We ran r²SCAN on CoIrHfSc [F$\bar{4}$3m] and found that its ΔH$_f$ is -0.8 eV/atom.
We ran r²SCAN on Cl$_{\mathrm{N}}$ in WC-type TaN (substituted fraction x = 1/18) and found that its N(E) within ~0.4 eV of E$_F$ is 0.145 states/eV per atom.
Measurements on bulk Cu2GeS3 (Cc) find a band gap of 1.65 eV (powder, 295 K, quantum-efficiency edge). We ran r²SCAN on Cu$_2$GeS$_3$(010) surface [Fdd2] (5.6-Å-thick slab) and found that its computed electronic band gap is 0.0 eV.
We ran r²SCAN on Bi$_{\mathrm{Sb}}$ in Sc$_2$Y$_2$CSb$_2$ [I4/mmm] (substituted fraction x = 1/10) and found that its substitutional energy is 0.6 eV.
When Se$_{\mathrm{Nb}}$ in M-NbYO$_4$ (substituted fraction x = 1/4) is calculated with PBEsol, the substitutional energy is 8.1 eV.
We ran PBEsol on neutral V$_{\mathrm{In}}$ in GaIn$_2$Sc$_2$N$_5$ [R$\bar{3}$m] (supercell of 30 atoms) (remark: doubtful: the moment doesn't fit the electron count, so bands are partly filled on this k-mesh) and found that its net spin magnetization integrated over the cell is 1.125 μB and its maximum site-projected spin moment is 0.288 μB.
When Ga$_4$GeSb$_2$Te(100) surface [I$\bar{4}$2m] (9.0-Å-thick slab) is calculated with HISS (remark: doubtful: it includes the strain energy of another functional's geometry), the specific surface energy is 0.9 J/m^2.
We ran OFR2 on neutral V$_{\mathrm{Pt}}$ in Al$_3$PtY$_4$ [Pmm2] (supercell of 32 atoms) and found that its N(E) within ~0.4 eV of E$_F$ is 0.884 states/eV per atom.
We ran r²SCAN+D3(BJ) on Ta substituting for Nb in Hf2NbS3Te3 [P3m1] (1 in 4) (remark: doubtful: the cells may differ in a second way, such as a distortion that only some of them made, so their differences needn't come from the stated change) and found that its mean dopant–neighbour distance over the 3 closest atoms is 2.431 angstrom.
We ran PBEsol on Cd substituting for Bi in Gd6FeBi2 [P-62m] (1 in 6) (remark: doubtful) and found that its N(E) within ~0.4 eV of E$_F$ is 2.242 states/eV per atom, its spin polarization near the Fermi level is -47.91 %, its net spin magnetization integrated over the cell is 132.4 μB and its maximum site-projected spin moment is 7.340 μB.
We ran r²SCAN on neutral V$_{\mathrm{C}}$ (next to 6 Zr) in Ga$_2$NbZr$_3$C$_2$ [P3m1] (32 atoms per supercell, pure elements as reference) and found that its E$_{form}$ is 3.3 eV.
We ran PBEsol on Ga$_{\mathrm{Si}}$ (next to 6 Fe, 1 Mn and 6 Si) in Fe$_3$MnSi$_4$ [R3] (substituted fraction x = 1/16) and found that its substitutional energy is 1.2 eV.